Benchmark for rhombohedral YOCl

Lattice constant c
- calculated, r2SCAN+D3(BJ): 27.92 Å
- calculated, HSE06+D3: 28.33 Å
- measured: 27.95 Å (trigonal, YOF type, single crystal)

Lattice constant a
- calculated, r2SCAN+D3(BJ): 3.784 Å
- calculated, HSE06+D3: 3.778 Å
- measured: 3.776 Å